Computed values

Experiment gives unstrained MoB2 (hexagonal, P6/mmm) a band gap of 0 eV (metallic, no gap).
Task: estimate the SCAN result for alpha-MoB2 ([0001], [11-20] shear strain component = +2.25%).
Answer: calculated band gap 0.00 eV

Q: What does r2SCAN meta-GGA give for NaInTe2 [I4/mcm] (at 0.5 GPa)?
A: The ΔV/V0 is -2.204 %.

When unstrained AgGaSe2 (I-42d) is measured, the band gap is 1.83 eV.
Task: estimate the DFT (PBE) result for chalcopyrite AgGaSe2 [I-42d] (-1.2% equibiaxial strain in (001)).
Answer: calculated band gap 0.21 eV

Q: What does DFT (PBEsol) give for Hf2ZrGeO8 [P2] (remark: doubtful)?
A: The harmonic mean of the directional hole effective masses is 4.405 m₀.

Q: What does PBE+D3 give for AlBN2 [P-6m2] (0.5 GPa)?
A: The volume is 12.2 A^3/atom.

Task: estimate the r2SCAN meta-GGA result for Zr2CO [P63/mmc].
Answer: theoretical density 6.809 g/cm³, mean nearest-neighbour distance 2.302 Å, unit-cell edge length a 3.249 Å, unit-cell parameter c 11.23 Å and mean distance between the oxygen site and the 6 closest atoms 2.433 Å

Q: What does r2SCAN meta-GGA give for VS [Cmcm] (on the lattice of VSe)?
A: The magnetic moment per atom is 0.00 Bohr magnetons per atom.

Task: estimate the DFT (PBE) result for a freestanding sheet of ordered PtSe0.25S1.75 (+2% in-plane biaxial strain) (remark: doubtful).
Answer: electron affinity χ 4.81 eV

Task: estimate the DFT (PBE) result for Sr6SiGeO2 [Pmma] (ordering with Pmma symmetry, 67% of pairs unlike).
Answer: volume 26.2 A^3/atom

Q: What does r2SCAN meta-GGA give for ZrNb3Si4 (zirconium niobium silicide) [Pmm2]?
A: The calculated band gap is 0.00 eV.

Experimentally, CoPt (P4/mmm) has a net moment of 1.2 μB/atom.
Q: What does RPBE give for L10 CoPt [P4/mmm]?
A: The magnetic moment per atom is 1.16 Bohr magnetons per atom.

Task: estimate the PW91+SOC result for the Li-Pd-Cu compound LiPd2Cu [Fm-3m] (in the LiPd2Ge lattice) (remark: doubtful).
Answer: density of electronic states g(E) within roughly 0.2 eV on either side of the Fermi level 0.419 states/eV per atom

Q: What does r2SCAN+rVV10 give for Ba2FeTaO6 (barium iron tantalum oxide) [Fm-3m] (remark: doubtful)?
A: The harmonic mean of the directional hole effective masses is 0.701 m₀.

Q: What does r2SCAN+rVV10 give for 1T-HfSe2 [P-3m1] (remark: without LO-TO splitting)?
A: The highest optical phonon frequency at Γ is 222 cm^-1.

Q: What does MACE-MPA-0 (machine-learned potential) give for the Fe-Co-Pd compound FeCoPd [P3m1] (remark: without LO-TO splitting)?
A: The highest optical phonon frequency at Γ is 240 cm^-1.

Q: What does DFT (PBE) give for BiVTe4 (bismuth vanadium telluride) [P2/m] (-1.2% equibiaxial strain in (001))?
A: The magnetic moment per atom is 0.15 Bohr magnetons per atom.

Task: estimate the DFT-LDA result for ordered InSe0.5S0.5 [Pnma].
Answer: harmonic mean of the directional hole effective masses 0.156 m₀

As measured, unstrained ZnS (F-43m) has a highest zone-centre phonon of 277.5 cm⁻¹ (16 K, Raman scattering).
Task: estimate the PET-MAD-S 1.6 (machine-learned potential) result for wurtzite ZnS [P63mc] (+2% biaxial strain parallel to (0001), zero out-of-plane strain) (remark: without LO-TO splitting).
Answer: highest optical phonon frequency at Γ 322 cm^-1

Q: What does r2SCAN meta-GGA give for Au2GeP2 [Cmcm] (in the Au2PbP2 lattice)?
A: The wavenumber of the lowest-lying optical phonon at the Brillouin zone centre (negative if imaginary) is -62.76 cm^-1.

Task: estimate the PET-OMat-S (machine-learned potential) result for Al2B3N5 [Cm] (-4.5% biaxial strain parallel to (001), zero out-of-plane strain).
Answer: E(ε) − E(0) 65.95 meV per atom and mean in-plane stress (negative in compression) -29.16 GPa

Task: estimate the TPSS result for BaCdPF [P4/nmm] (remark: doubtful: it includes the strain energy of another functional's geometry).
Answer: ΔEf -1.84 eV per atom

Q: What does PET-OMat-S (machine-learned potential) give for Au3Cu5Sn8 [Pm] (+3% uniaxial strain along [001])?
A: The volume is 21.3 A^3/atom.

Q: What does DFT (PBEsol) give for Ga4AlNP4 [R3m]?
A: The volume is 18.1 A^3/atom.

Task: estimate the DFT (PBEsol) result for the Ag-Cu-Sn compound AgCu5Sn2 [Amm2].
Answer: volume 14.6 A^3/atom

Q: What does PBE+D3(BJ) give for ordered W0.5Mo0.5Te2 [P21/m] ([100], [010] shear strain component = +3%)?
A: The mean nearest-neighbour distance is 2.732 Å, the shortest W nearest-neighbour distance is 2.714 Å and the longest center-to-vertex distance in the W coordination polyhedron is 2.896 Å.

Task: estimate the DFT (PBE) result for SnZn3S4 [P4/mmm].
Answer: ΔEf -0.40 eV per atom

In experiments on CrSi2 (P6422), the volume is 12.02 Å³/atom (diffraction).
Task: estimate the DFT-LDA result for CrSi2 (chromium silicide) [P6422].
Answer: volume 11.3 A^3/atom

Q: What does HSE06@PBE give for HfSiC2 [R3m] (+2% biaxial strain in the (0001) plane, other dimensions held)?
A: The calculated band gap is 2.11 eV.

Q: What does DFT-LDA give for VSnO4 (vanadium tin oxide) [Pnc2] (remark: doubtful: it includes the strain energy of another functional's geometry)?
A: The ΔEf is -2.29 eV per atom.

Task: estimate the DFT (PBEsol) result for wurtzite Si0.5Ge0.5.
Answer: energy per atom referenced to the P-6m2 structure 4.86 meV per atom

Experimentally, HgTe (F-43m) has a volume of 33.50 Å³/atom (diffraction).
Task: estimate the MACE-MPA-0+D3(BJ) (machine-learned potential) result for zinc-blende HgTe.
Answer: volume 35.4 A^3/atom

Task: estimate the r2SCAN meta-GGA result for Hg2STe [R3m].
Answer: wavenumber of the lowest-lying optical phonon at the Brillouin zone centre (negative if imaginary) 16.12 cm^-1